Calculations on Si₇Sn (Pmm2) with DFT-PBEsol yield an a of 3.934 Å, a b lattice parameter of 7.886 Å, a c of 5.571 Å, a volumetric mass density of 3.030 g/cm^3, a ⟨d_NN⟩ of 2.380 Å and an average nearest-neighbor distance around Sn (CN = 4) of 2.550 Å.

With DFT-PBEsol, we obtain for WMoAl10 (P312) an a of 4.879 Å and a c of 8.827 Å.

Calculations on HfNZr (Pmn2₁) with DFT-r2SCAN yield an a of 3.270 Å, a b lattice parameter of 5.458 Å and a c of 5.288 Å.

Calculations on Al on the Ni site (AlNi) (10-fold site) in Ge₂Ni₃PtSi₂ (Amm2) (site fraction 1/12) with DFT-PBE yield an a of 3.450 Å, a b lattice parameter of 6.505 Å, a c of 9.771 Å, an average nearest-neighbor distance at the 10-coordinate dopant site of 2.691 Å and a volumetric strain based on volume per atom of 2.458 %.

With DFT-r2SCAN, we obtain for rutile HfO₂ (P4₂/mnm) an a of 4.838 Å, a c of 3.220 Å, a volumetric mass density of 9.273 g/cm^3, a ⟨d_NN⟩ of 2.087 Å and a minimum distance between any two atoms of 2.087 Å. In experiments on HfO2 (tetragonal, P42/nmc), the density is 10 g/cm³.

With DFT-PBEsol, we obtain for Sr substituting for Al in AlN (Fm-3m) (1 in 27) an a of 4.100 Å, an average nearest-neighbor distance at the 6-coordinate dopant site of 2.257 Å and a volumetric strain based on volume per atom of 4.151 %.

Calculations on Au substituting for Cu in Ti2Cu (I4/mmm) (11.1% Au) with DFT-r2SCAN yield an a of 2.931 Å, a c of 10.80 Å, an average nearest-neighbor distance at the 12-coordinate dopant site of 2.806 Å and a volumetric strain based on volume per atom of 1.464 %.

With PBE+D3(BJ), we obtain for Nb on the vanadium site (Nb_V) in MoS₃SeV (P3m1) (site fraction 1/4) an a of 3.196 Å, a c of 12.09 Å, an average nearest-neighbor distance at the 6-coordinate dopant site of 2.482 Å and a volumetric strain based on volume per atom of 1.584 %.

With rVV10, we obtain for Ge₂SbScSe₅ (P3m1) an a of 4.021 Å, a c of 16.15 Å, a volumetric mass density of 5.188 g/cm^3, a ⟨d_NN⟩ of 2.774 Å and an average nearest-neighbor distance around Ge (CN = 6) of 2.870 Å.

Calculations on Ge substituting for P in β-Mg2P2O7 (C2/m) (25% Ge) with DFT-PBEsol yield an a of 6.575 Å, a b lattice parameter of 8.302 Å, a c of 4.641 Å and a volumetric strain based on volume per atom of 4.386 %.

With PBE+D3(BJ), we obtain for MoWSe4 (P-3m1) an a of 3.279 Å and a c of 25.52 Å.

Calculations on Sb on the Si site (SbSi) in Ge₃Si (P6̄m2) (Sb doping level: 12.5%) with DFT-r2SCAN yield an a of 4.003 Å, a c of 13.02 Å, an average nearest-neighbor distance at the 4-coordinate dopant site of 2.630 Å and a volumetric strain based on volume per atom of 2.642 %.

With DFT-PBE, we obtain for Cd substituting for Al in ZrAlB4 (Pmmm) (under +1% of biaxial strain in the (001) plane ({10-10} on the underlying hexagonal axes), 12.5% Cd) an a of 3.143 Å, a b lattice parameter of 3.458 Å, a c of 5.321 Å, an average nearest-neighbor distance at the 12-coordinate dopant site of 2.549 Å and a volumetric strain based on volume per atom of 0.423 %.

With DFT-PBEsol, we obtain for Si on the Ga site (SiGa) in AlGaO₃ (R3̄) (Si doping level: 25%) an a of 4.902 Å, a c of 13.07 Å, an average nearest-neighbor distance at the 6-coordinate dopant site of 1.832 Å and a volumetric strain based on volume per atom of -0.754 %.

With PBE+D3(BJ), we obtain for WSeTe (P63mc) an a of 3.388 Å and a c of 13.23 Å.

With PBE+D3(BJ), we obtain for vanadium on the W site in MoSe₃TeW (P3m1) (site fraction 1/4) an a of 3.337 Å, a c of 12.82 Å, an average nearest-neighbor distance at the 6-coordinate dopant site of 2.496 Å and a volumetric strain based on volume per atom of -0.768 %.

Calculations on ScNbS2Se2 (P3m1) with PBE+D3(BJ) yield an a of 3.423 Å and a c of 12.01 Å.

Calculations on S₄SnV (P2/m) with PBE+D3(BJ) yield an a of 5.414 Å, a b lattice parameter of 3.446 Å, a c of 6.267 Å, a volumetric mass density of 4.231 g/cm^3, a ⟨d_NN⟩ of 2.411 Å and a conventional unit cell angle β of 90.69 deg.

With DFT-PBEsol, we obtain for Al₂GaN₃ (P6₃mc) an a of 3.135 Å and a c of 15.18 Å.

With DFT-PBE, we obtain for FeNiB2 (Pmn21) an a of 3.074 Å, a b lattice parameter of 5.196 Å and a c of 3.960 Å.

With PBE+D3(BJ), we obtain for WTe2 (Pmn21) an a of 3.482 Å, a b lattice parameter of 6.260 Å, a c of 13.51 Å, a volumetric mass density of 9.907 g/cm^3, a ⟨d_NN⟩ of 2.740 Å and a mean interlayer spacing ⟨d⟩ of 6.752 Å. Experiment gives WTe2 (Pmn21) a = 6.282, c = 14.07 Å (Td orthorhombic, 300 K, powder XRD, on the paper's own axes) and a density of 9.43 g/cm³.

Calculations on BiSb₃Se₆ (Cm) with rev-vdW-DF2 yield an a of 7.082 Å, a b lattice parameter of 4.090 Å and a c of 19.18 Å.

Calculations on MnP-type PdSi with DFT-PBEsol yield an a of 5.550 Å, a b lattice parameter of 3.450 Å, a c of 6.082 Å, a volumetric mass density of 7.672 g/cm^3, a ⟨d_NN⟩ of 2.431 Å and a minimum distance between any two atoms of 2.431 Å. Measurements on it find a = 5.617, b = 3.391, c = 6.153 Å (diffraction, on the paper's own axes) and a density of 7.76 g/cm³ (MnP type).

With DFT-r2SCAN, we obtain for AlAs₇In₆ (P1) an a of 4.278 Å, a b lattice parameter of 9.548 Å and a c of 10.46 Å.